Task: estimate the PBEsol+D3 result for 3R-copper indium oxide (+1.12% shear strain between [0001] and [11-20]) (remark: doubtful: the gap is so narrow that the bands may be inverted).
Answer: electron effective mass 0.44 m_0

Task: estimate the SOGGA11 result for In4P3Bi (space group I-42m, no. 121).
Answer: atomic volume 29 Å^3/atom

Task: estimate the MACE-MPA-0 (machine-learned potential) result for Nd2AlNO3 (space group I4mm, no. 107).
Answer: atomic volume 12 Å^3/atom
Measurements on Nd2AlNO3 (I4mm) find a volume of 12.28 Å³/atom (diffraction).

Task: estimate the r²SCAN result for Fe8Pt (space group I4/mmm, no. 139) (no spin).
Answer: atomic volume 11 Å^3/atom

Task: estimate the DFT-LDA result for Nb8Sn3AuC4 (space group Imm2).
Answer: calculated energy band gap 0.0 eV

Task: estimate the HISS result for InNi8CuSn2 (space group P3m1, no. 156).
Answer: calculated energy band gap 0.0 eV

Task: estimate the GGA-PBEsol result for AgAlSiTe4 (space group I-4) (+0.8% uniaxial strain along [001]).
Answer: electron effective mass 0.39 m_0

Q: What does HSE12s give for ZrRu2N (space group P4/nmm, no. 129)?
A: The calculated energy band gap is 0.0 eV.

Q: What does GGA-PBEsol give for RbGaHf2O6 (space group P4/mmm)?
A: The theoretical density is 7.042 g cm⁻³, the average nearest-neighbor distance is 2.063 angstrom, the lattice parameter a is 5.955 angstrom, the c-axis lattice parameter is 4.043 angstrom and the average Ga-site bond length (4 nearest neighbors) is 1.914 angstrom.

Task: estimate the HSE result for K2TeI2Br2 (space group P42/mnm, no. 136).
Answer: theoretical density 3.481 g cm⁻³, average nearest-neighbor distance 3.064 angstrom, lattice parameter a 8.091 angstrom and c-axis lattice parameter 9.029 angstrom

Q: What does PET-MAD-S 1.6 (machine-learned potential) give for Cd3HfRh8 (space group P3m1, no. 156)?
A: The formation energy is -0.2 eV atom⁻¹.

Q: What does SevenNet-l3i5 (machine-learned potential) give for Pt8Zr (space group I4/mmm)?
A: The formation energy is -0.5 eV atom⁻¹.

Q: What does rev-vdW-DF2 give for 4H-SnS2 (space group P63mc) (-2% uniaxial strain along [11-20])?
A: The atomic volume is 23 Å^3/atom.

Task: estimate the HSE result for Hf2PtNi3Al2 (space group P3m1, no. 156).
Answer: calculated energy band gap 0.0 eV

Task: estimate the GGA-PBEsol result for KTlZn2P2 (space group P-3m1, no. 164).
Answer: atomic volume 23 Å^3/atom

Q: What does r²SCAN+rVV10 give for CdLa2MnO6 (space group R-3, no. 148)?
A: The formation energy is -2.8 eV atom⁻¹.